First-principles data

At the DFT (PBEsol) level, CdZn5STe3Se2 [Pm] shows a me* of 0.09 m0. At the r2SCAN meta-GGA level, SnGe4Si7 [Cm] (remark: doubtful) shows a me* of 0.41 m0. At the r2SCAN+D3(BJ) level, MgPb2Zn3Te6 [P3m1] shows a me* of 0.49 m0. According to r2SCAN meta-GGA, NaAg2AlCl6 [R3] has a me* of 0.37 m0. At the r2SCAN meta-GGA level, ordered In0.5Ga1.5O3 [Cm] shows a me* of 0.24 m0. According to rev-vdW-DF2, WCl6 [R-3] (at 4.5 GPa) (remark: doubtful) has a me* of 0.95 m0. According to PBEsol+D3(BJ), La2PbI2 [R-3m] (+0.5% (001) biaxial strain) (remark: doubtful: the gap is so narrow that the bands may be inverted) has a me* of 0.31 m0. At the GLLB-SC level, BeZn4Se5 [I-4] shows a me* of 0.15 m0. At the HSE06 hybrid DFT level, Nb2Ir2GaBi [I-42d] (at the lattice parameters of Nb2Co2GaBi) (remark: doubtful) shows a me* of 0.23 m0. According to MS2, Ga2Al2P3Sb [R3m] (remark: doubtful) has a me* of 0.20 m0. According to HSE06 hybrid DFT, Hg2Cd5S7 [I-4m2] has a me* of 0.14 m0. According to DFT-LDA, CuBS2 [P21] (+0.75% uniaxial strain parallel to [001]) (remark: doubtful) has a me* of 1.01 m0. According to DFT (PBEsol), Ca2HfSe4 [P21/m] has a me* of 0.53 m0. According to DFT (PBEsol), KScS2 [C2] (at the lattice parameters of KAlS2) has a me* of 1.95 m0. According to r2SCAN-L, delafossite ScCuO2 [R-3m] (+4.5% (0001) biaxial strain) has a me* of 0.77 m0. According to OFR2, Na2CdGeSe2Te2 [Fmm2] (remark: doubtful: the gap is so narrow that the bands may be inverted) has a me* of 0.18 m0. At the r2SCAN meta-GGA level, Cd3S2Se [P-4m2] shows a me* of 0.13 m0. At the HSE06+D3(BJ) level, XeC2O4F2 [C2/m] (at 6 GPa) shows a me* of 1.67 m0. According to DFT (PBEsol), Na2Li2SeTe [P4mm] has a me* of 0.25 m0. At the r2SCAN meta-GGA level, palmierite-type Ba3V2O8 shows a me* of 2.17 m0. At the r2SCAN+D3(BJ) level, C4H8N3O4P [P1] (at 1.5 GPa) (remark: doubtful) shows a me* of 2.50 m0. According to HSE06 hybrid DFT, SnMgS2 [I-42d] has a me* of 0.49 m0. At the optB88-vdW level, C2H6IAs [Pbca] shows a me* of 1.28 m0. According to DFT (PBEsol), ZnTe [F-43m] (+1.2% shear strain between [110] and [001]) has a me* of 0.08 m0. As measured, unstrained ZnTe (F-43m) has an electron mass of 0.13 m_e. According to r2SCAN+SOC, MgZnSSe [R3m] has a me* of 0.20 m0. According to r2SCAN meta-GGA, RbLi2InF6 [R-3] has a me* of 0.69 m0. At the HSE06+D3(BJ) level, C4H20B4F2N2O6 [P-1] (at 3 GPa) (remark: doubtful) shows a me* of 3.33 m0. At the r2SCAN meta-GGA level, layered perovskite Sr2TiO4 (under +3% shear between [110] and [001]) (remark: doubtful) shows a me* of 0.65 m0. At the r2SCAN+D4 level, C14H4Se12 [P21] shows a me* of 4.19 m0. According to DFT (PBEsol), Ag2ZnSiSSe3 [Cm] (at the lattice parameters of Ag2CdSiSSe3) (remark: doubtful: the gap is so narrow that the bands may be inverted) has a me* of 0.07 m0. At the DFT (PBEsol) level, Sr2MgH6 [P-3m1] (-1% uniaxial strain parallel to [11-20]) (remark: doubtful) shows a me* of 0.40 m0. At the r2SCAN meta-GGA level, Al7P6Sb [Cm] (remark: doubtful) shows a me* of 0.33 m0.